Simulation summary

1. Sr₂CaBN₃ (P4/mmm): PBEsol B_0 76 GPa
2. Mg2Sc6N (Fm-3m): PET-OMAD-S (machine-learned potential) B_0 60 GPa
3. rhenium gallium carbide (Re₂GaC) (P6₃/mmc): PET-OMat-S (machine-learned potential) B_0 232 GPa
4. HSbS₂ (C2/m): HSE06+D3(BJ) B_0 23 GPa
5. K₂NaLiSSe (Pmm2): WC B_0 26 GPa
6. V-Au compound VAu₄ (I4/mmm): HSE06 B_0 160 GPa
7. Ag₂SiTeO₆ (R3): SevenNet-0 (machine-learned potential) B_0 95 GPa
8. Mn-Pb compound MnPb₄ (Im3̄m): PBEsol B_0 47 GPa
9. zirconium titanium vanadium carbide (Zr₂Ti₃VC₆) (P4/mmm): PBEsol B_0 254 GPa
10. Ni-Cu-Al compound NiCu₂Al (P4/mmm): PBEsol B_0 170 GPa
11. Cs2SrHgCl6 (Fm-3m): PBEsol B_0 28 GPa
12. lutetium aluminum niobium oxide (LuAlNb₂O₈) (Cm): SevenNet-l3i5 (machine-learned potential) B_0 150 GPa
13. Bi₄Se₄IBr₃ (Cm): rVV10 B_0 23 GPa
14. Ca₂Y₂AgAuSe₂Te₄ (Amm2): PBEsol B_0 51 GPa
15. tantalum titanium nitride (TaTi₂N₃) (P6₃mc): PBEsol B_0 226 GPa
16. Al-Co compound Al₃Co₂ (P3̄m1): PET-OMat-S (machine-learned potential) B_0 136 GPa
17. BeHg3Te4 (I-42m): PBEsol B_0 46 GPa
18. indium niobate (Cmmm): PBEsol B_0 185 GPa [expt.: InNbO4 (P2/c): bulk modulus 179 GPa (powder, synchrotron X-ray diffraction under pressure)]
19. CdHgSeTe (P3m1): PET-OMat-S (machine-learned potential) B_0 37 GPa
20. Mg4ZnCdS6 (C2/m): HSE06 B_0 82 GPa
21. La-Au-Al compound La₂AuAl₇ (P4mm): PBEsol B_0 83 GPa
22. potassium gallium germanide (KGaGe) (P6₃/mmc): SevenNet-0+D3(BJ) (machine-learned potential) B_0 27 GPa
23. Ca-Ir-Sn compound CaIrSn (P4/nmm): PBEsol B_0 73 GPa
24. GaAl₄As₂P₃ (I4̄m2): PBEsol B_0 80 GPa
25. Sc3Rh3FeCo2Cd3 (Imm2): PET-OMat-S (machine-learned potential) B_0 121 GPa
26. KYIn2I3Cl3 (P1): PET-OMAD-S (machine-learned potential) B_0 13 GPa
27. lithium silver sulfide (LiAgS) (F4̄3m): HSEsol B_0 60 GPa
28. tantalum iron cobalt silicide (TaFeCoSi) (F4̄3m): BEEF-vdW B_0 230 GPa
29. aluminum tin telluride (Al₂SnTe) (I4̄2d): PET-MAD-S 1.6 (machine-learned potential) B_0 41 GPa
30. Sr-Zr-Pd compound SrZrPd₂ (P4/mmm): SevenNet-l3i5 (machine-learned potential) B_0 71 GPa
31. cadmium manganese sulfide (Cd₂MnS₃) (P6₃mc): PBEsol (remark: not the ground state) B_0 63 GPa
32. barium nickel palladium oxide (Ba₂NiPdO₆) (P3m1): PBEsol+U B_0 71 GPa